Mg3ZnO4 (P-43m) / HSE06 / theoretical lowest direct bandgap 4.339 eV
monoclinic Sn5Ge4C3 (Cm) / HSE06 / theoretical E_gap 0.0 eV
cubic Cu4PtTi (F-43m), +3% shear, axes [110] and [001] / PBEsol / lowest Γ-point phonon frequency excluding acoustic modes (imaginary reported as negative) 71.61 cm^-1
orthorhombic Zr2Se (Cmcm) / PBEsol / volume 21 Å³ per atom [experiment: Zr2Se (Pnnm): volume = 19.98 Å³/atom (diffraction)]